Computed values

- MgSc2SiS6 in R-3: HSE06 elastic stiffness constant C33 135.6 GPa, elastic stiffness constant C44 34.18 GPa, Poisson's ratio (Hill) 0.285, isotropic aggregate VP 6.435 km/s, polycrystalline transverse sound velocity 3.529 km/s, elastic Debye temperature θD 435.7 K
- Pt3Ni4Cu in I4/mmm, tetragonal: rVV10 density of states N(E) averaged over approximately EF ± 0.2 eV 1.539 states/eV per atom, spin polarisation near the Fermi level -58.59 %, G_VRH 75.86 GPa, VRH-averaged elastic modulus E 201.4 GPa, elastic stiffness constant C11 272.9 GPa, elastic stiffness constant C12 160.6 GPa
- Hf6Sn2As in P-62m: HSE06 density of states N(E) averaged over approximately EF ± 0.2 eV 0.277 states/eV per atom
- yttrium phosphate (YPO4) in P6_222, hexagonal: GW (G0W0@HSE06) calculated bandgap 7.67 eV; vs measured: YPO4 (I41/amd): optical gap = 8.55 eV (powder, 7 K, exciton peak in VUV luminescence excitation spectrum)
- NaCuNiSe2 in Cm: SevenNet-0 (machine-learned potential) formation energy -0.47 eV per atom
- CsCu2P in I4_1/amd, tetragonal, pressure: 2 GPa: GLLB-SC conduction-band effective mass 0.50 m0
- Hf6ScGaN in P3m1, trigonal: vdW-DF-C09 density of states N(E) averaged over approximately EF ± 0.2 eV 0.969 states/eV per atom
- CCl3F3Ge in C2/m, monoclinic, keeping the CCl3F3Si lattice: LDA hole conductivity effective mass (directional harmonic mean) 2.800 m0